Computed values

formula & space group & experiment & functional & volume [Å³/atom] \\
\hline
dichlorine monoxide & No. 141 & - & r2SCAN+rVV10 & 21 \\
B2NbRh2 & No. 44 & - & r²SCAN & 11 \\
barium azide & No. 12 & - & HSE & 18 \\
Ru2TeY2 & No. 194 & - & r²SCAN & 24 \\
lanthanum magnesium titanate & No. 11 & La2MgTiO6 (P21/c): volume 12.10 Å³/atom (diffraction) & GGA-PBEsol & 12 \\
sodium bis(oxalato)borate & No. 63 & volume 11.74 Å³/atom (295 K, diffraction) & r²SCAN & 12 \\
Sb2O3 & R3m & Sb2O3 (Fd-3m): volume 17.17 Å³/atom (diffraction) & r²SCAN & 22 \\
Cu2LiSb2Sc & No. 160 & - & HSE & 19 \\